When InAu3O6 (P-1) is calculated with MACE-MPA-0+D3(BJ) (machine-learned potential), the formation energy is -0.6 eV per atom.
We ran HSE on ordered Mg₀.₅Cd₀.₅Te (P4/mmm) and found that its compression modulus is 52 GPa.
We ran GGA-PBEsol on ordered PbS₀.₅Te₀.₅ (R3̄m) (R3̄m ordering, 38% unlike pairs) and found that its formation energy is -0.4 eV per atom.
When tin monosulfide (P2₁/m) ((010) in-plane biaxial strain of +3%) is calculated with HSE, the cell volume per atom is 26 Å³/atom. In the lab, unstrained SnS (Pnma) shows a volume of 24.54 Å³/atom (diffraction).
We ran r²SCAN on MgCdPt4Ga2 (Cmmm) and found that its a is 5.768 Å, its unit-cell parameter b is 7.391 Å, its lattice parameter c is 5.793 Å, its mass per unit volume is 14.21 g/cm³ and its mean NN distance is 2.747 Å.
When Hf₅Tl₂N₃ (R3̄m) is calculated with r²SCAN, the mass per unit volume is 14.18 g/cm³, the mean NN distance is 2.418 Å, the a is 3.222 Å, the lattice parameter c is 52.51 Å and the mean bond length between the Tl site and its 12 nearest neighbours is 3.156 Å.
When dicobalt boride (Fddd) is calculated with SevenNet-l3i5 (machine-learned potential), the lowest optical-branch frequency at the BZ center (negative for an imaginary mode) is -46.23 cm⁻¹.
We ran r²SCAN on MgAgZn₂Se₄ (Ama2) and found that its compression modulus is 57 GPa.
When MgPd5AlGa (I4mm) is calculated with r²SCAN, the a is 4.093 Å, the lattice parameter c is 14.12 Å, the mass per unit volume is 9.169 g/cm³ and the mean NN distance is 2.631 Å.
We ran HSE03 on Cd2Hg2Te3S (P1) (-1% uniaxial strain along [001]) and found that its calculated VBM–CBM gap is 0.6 eV.
When TaMo₆ (Fmmm) is calculated with mBEEF, the mean density of states in a window of roughly ±0.2 eV centred on EF is 0.496 states/eV per atom.
When Nb2Co8NiTa (P3m1) is calculated with SevenNet-0 (machine-learned potential), the cell volume per atom is 12 Å³/atom.
We ran vdW-DF2 on InSbSeTe₂ (R3̄m) (R3̄m ordering, 0% unlike pairs) (remark: doubtful: it includes the strain energy of another functional's geometry) and found that its total energy minus that of the R3̄m configuration in which 33% of pairs are unlike is 7.439 meV atom⁻¹.
When Hf4TaSe5Te5 (P3m1) is calculated with r2SCAN+rVV10, the formation energy is -1.1 eV per atom.
When C₂₃H₁₂F₃NO₆S₄ (P1̄) is calculated with rVV10, the directional harmonic mean hole mass ⟨1/mh*⟩⁻¹ is 5.407 m0.
We ran B3LYP on Rb3TlNa2Li2Te4 (Fmm2) and found that its calculated min. direct gap is 3.242 eV.
When Pd₄Te₃SeBr₈ (Cm) is calculated with SOGGA11-X, the calculated VBM–CBM gap is 2.3 eV.
We ran r²SCAN on In₂RuAlO₆ (R3̄) and found that its cell volume per atom is 11 Å³/atom.
When Sc₄AsS₄ (I4/m) is calculated with r²SCAN, the cell volume per atom is 20 Å³/atom.
When Ru₆Al₅Sn (Cmmm) (in the unit cell of Ru₆Al₅Ge) is calculated with r²SCAN, the mean NN distance is 2.551 Å and the mean bond length between the Sn site and its 8 nearest neighbours is 2.617 Å.
We ran HSE on PdAl₂ (Fm3̄m) (at 8 gigapascals) and found that its calculated VBM–CBM gap is 0.0 eV.
We ran r²SCAN on Fe₂Ru₉Cu (P4/mmm) (remark: doubtful) and found that its a is 3.759 Å, its lattice parameter c is 11.28 Å, its mass per unit volume is 11.31 g/cm³ and its mean NN distance is 2.640 Å.
We ran AM05 on Ag₂SbOF₅ (Imm2) (remark: without LO-TO splitting) and found that its highest phonon wavenumber at q = 0 (without LO–TO splitting) is 685 cm⁻¹.
We ran GGA-PBEsol on wolframite-type magnesium tungstate (P2/c) ((001) in-plane biaxial strain of +0.5%) (remark: doubtful) and found that its directional harmonic mean hole mass ⟨1/mh*⟩⁻¹ is 2.469 m0.
When Co2PtPd (P4/mmm) is calculated with DFT-LDA, the orbital moment of the most magnetic element is 0.099 Bohr magnetons, the Poisson's ratio (Voigt–Reuss–Hill average) is 0.290, the longitudinal wave velocity of the polycrystalline aggregate is 5.470 km/s, the polycrystalline transverse sound velocity is 2.974 km/s and the elastic-constant Debye temperature TD is 425.8 K.
When ZrMn₂Al₅ (I4/mmm) is calculated with PBEsol+DMFT, the largest screened d-shell local moment in the paramagnetic phase is 2.499 Bohr magnetons and the highest instantaneous on-site magnetic moment of the d electrons is 2.922 Bohr magnetons.
When silver metasilicate (P2₁2₁2₁) (uniaxially strained by -0.8% along [010]) is calculated with r²SCAN, the electron effective mass m* is 0.51 m0.
When BeNi₂Si (P4/mmm) is calculated with r²SCAN, the formation energy is -0.4 eV per atom.
We ran MACE-MPA-0 (machine-learned potential) on K₅AuAs₂ (R3̄m) (remark: without LO-TO splitting) and found that its highest phonon wavenumber at q = 0 (without LO–TO splitting) is 187 cm⁻¹.
When ZnInAsSe (R3m) (+4.5% biaxial strain in the (0001) plane) is calculated with WC, the elastic strain energy is 33.32 meV atom⁻¹ and the mean biaxial stress (tension positive) is 4.503 GPa.
When Sc₂Zn₃Si (Fmmm) is calculated with HSE, the calculated VBM–CBM gap is 0.0 eV.
When TeAsI (P21/m) (+1.2% biaxial strain in the (100) plane) is calculated with GW (G0W0@r2SCAN), the calculated VBM–CBM gap is 1.4 eV.